Calculated properties

CrCoIrPdPtZn<sub>3</sub> (space group No. 51) was studied in r²SCAN, where its calculated band gap E<sub>g</sub> equals 0.0 eV.
AgZn<sub>2</sub>FeTe<sub>4</sub> (space group No. 121) was studied in r²SCAN+rVV10, where its calculated band gap E<sub>g</sub> equals 0.4 eV.
Within r²SCAN, Ti<sub>4</sub>ON<sub>4</sub> (space group No. 63) is found to have a calculated band gap E<sub>g</sub> of 0.0 eV.
Within r²SCAN+rVV10, Ti<sub>2</sub>Ni<sub>3</sub>As<sub>4</sub> (space group No. 12) is found to have a calculated band gap E<sub>g</sub> of 0.0 eV.
Within r²SCAN, A15 Nb3Al (space group Pm-3n) (no spin) is found to have a calculated band gap E<sub>g</sub> of 0.0 eV. When Nb3Al (Pm-3n) is measured, the band gap is 0 eV (a metal, no gap).
Li<sub>3</sub>ScNi<sub>2</sub> (space group No. 123) was studied in r²SCAN, where its calculated band gap E<sub>g</sub> equals 0.0 eV.
RhNbO4 (space group P21) was studied in HSE06, where its calculated band gap E<sub>g</sub> equals 2.2 eV.
Within r²SCAN, Ti5Si4 (space group Pnma) is found to have a calculated band gap E<sub>g</sub> of 0.0 eV.
CuCoScF7 (space group P-1) was studied in r²SCAN+U, where its calculated band gap E<sub>g</sub> equals 1.1 eV.
Within r²SCAN, Na<sub>4</sub>InO<sub>2</sub>F<sub>3</sub> (space group No. 166) is found to have a calculated band gap E<sub>g</sub> of 3.3 eV.
Within r²SCAN, FeInSn<sub>2</sub> (space group No. 71) (spin polarisation off) is found to have a calculated band gap E<sub>g</sub> of 0.0 eV.
ScGa<sub>3</sub>N<sub>4</sub> (space group No. 31) was studied in r²SCAN, where its calculated band gap E<sub>g</sub> equals 3.0 eV.